First-principles data

Task: estimate the r²SCAN result for cinnabar-type mercuric telluride.
Answer: lowest Γ-point phonon frequency excluding acoustic modes (imaginary reported as negative) 21.08 cm⁻¹

Q: What does PBE0 give for AsSbO4 (space group Pnna, orthorhombic)?
A: The calculated E_g is 4.19 eV.

Q: What does GGA-PBE give for Sc5Al2As7 (space group C2/m)?
A: The volume is 20.3 Å³/atom.

Task: estimate the GGA-PBE result for ordered Mg0.5Zn0.5O (space group P4/mmm, tetragonal) (+2% (001) biaxial strain).
Answer: lowest Γ-point phonon frequency excluding acoustic modes (imaginary reported as negative) 155.4 cm⁻¹ and mean high-frequency relative permittivity 4.374

Task: estimate the r2SCAN+rVV10 result for InAl2 (space group I4/mmm, tetragonal) (pressure: 8 GPa) (remark: doubtful).
Answer: Fermi velocity averaged over the Fermi surface 12.28 10⁵ m/s

Q: What does GGA-PBE give for Na2BiNbO6 (space group R3, rhombohedral)?
A: The direction-averaged hole mass m_h (harmonic mean) is 3.676 m_0.

Q: What does GGA-PBEsol give for Mo2WO9 (space group P-3m1) (at 5 GPa)?
A: The volume is 13.4 Å³/atom.

Q: What does r²SCAN give for a 2D slab of tungsten telluride (WTe2)?
A: The workfunction is 4.65 eV.

Task: estimate the PBE+U result for MgScV3O8 (space group Cc).
Answer: volume 11.5 Å³/atom

Q: What does DFT-LDA give for CaCu5-type YCo5?
A: The DOS within ~0.2 eV of E_F is 1.736 states/eV per atom, the electron spin polarization in an energy window around E_F is -65.19 % and the maximum site-projected spin moment is 1.377 μB.
Experiment gives it an ordered moment of 1.72 μB (for Co, polarized neutron diffraction).

Q: What does PET-OMAD-S (machine-learned potential) give for HgBi2 (space group P6/mmm, hexagonal)?
A: The C11 is 55.24 GPa, the C12 is 57.58 GPa, the C13 is 22.49 GPa, the C33 is 95.61 GPa and the C44 is 4.05 GPa.

Task: estimate the GGA-PBE result for TlIn3SbBi3 (space group Amm2, orthorhombic) (+1.5% (001) biaxial strain).
Answer: longest Sb–neighbour distance in the first coordination sphere 3.920 Å and ε_⊥ (normal to the (001) plane) -2.026 %

Task: estimate the GGA-PBEsol result for Sr2HfMnO6 (space group P4/mmm, tetragonal) (Pmmm prior to relaxation).
Answer: ΔH_f -2.80 eV per atom

Task: estimate the DFT-LDA result for rutile titania (space group P42/mnm, tetragonal) (-1.5% (110) biaxial strain).
Answer: E(ε) − E(0) 10.14 meV per atom and mean in-plane stress (negative in compression) -10.55 GPa

Task: estimate the PBEsol+D3(BJ) result for a 2D slab of boron arsenide (BAs).
Answer: E_vac − E_VBM 4.96 eV

Q: What does GGA-PBEsol give for a 2D slab of tungsten disulphide (WS2) (both in-plane lattice constants changed by +2%)?
A: The electron affinity is 4.17 eV.

Q: What does GGA-PBEsol give for white tin (tin)?
A: The B_0 is 57 GPa.
As measured, it has a bulk modulus of 52 GPa (polycrystal, annealed, commercial purity).

Task: estimate the GGA-PBE result for ScHf3Al12 (space group P4mm).
Answer: volume 17.3 Å³/atom

Q: What does r²SCAN give for PtNiSi4 (space group R-3m) (at 2.5 GPa)?
A: The DOS within ~0.2 eV of E_F is 0.297 states/eV per atom.

Q: What does PET-MAD-S 1.6 (machine-learned potential) give for Al4PAs2Sb (space group Pm, monoclinic) (remark: without LO-TO splitting)?
A: The ω_max(Γ) is 397 cm⁻¹.

Task: estimate the GLLB-SC result for ZrPN3 (space group Amm2) (on the lattice of TiPN3).
Answer: calculated direct band gap 2.518 eV

Task: estimate the non-SCC DFTB (tight binding) result for low quartz (silicon dioxide) (+1% (11-20) biaxial strain).
Answer: volume 12.5 Å³/atom
Measurements on unstrained SiO2 (P3221) find a volume of 12.56 Å³/atom (298 K, diffraction).

Task: estimate the GGA-PBEsol result for Ba2SnZrO6 (space group P4/mmm, tetragonal).
Answer: ΔH_f -2.86 eV per atom

Q: What does GGA-PBE give for Ge2Bi2Te5 (space group Cm)?
A: The volume is 33.5 Å³/atom.